Calculated properties

According to SCAN, Mn5Si3-type Zr5Si3 (P6_3/mcm, hexagonal) has an E_form of -0.86 eV/atom. As measured, it has a formation enthalpy of -613 kJ/mol.
According to r2SCAN+rVV10, chalcopyrite LiGaTe2 has an E_form of -0.72 eV/atom.
According to LAK, tetragonal U3Si (I4/mcm, tetragonal) has an E_form of -0.27 eV/atom. Experiment gives it a formation enthalpy of -100 kJ/mol, or -0.27 eV/atom (fluorine bomb calorimetry).
According to r2SCAN+D3, orthorhombic Tl3AsS4 (Pnma, orthorhombic) (remark: D3 may have made this false) has an E_form of -0.38 eV/atom.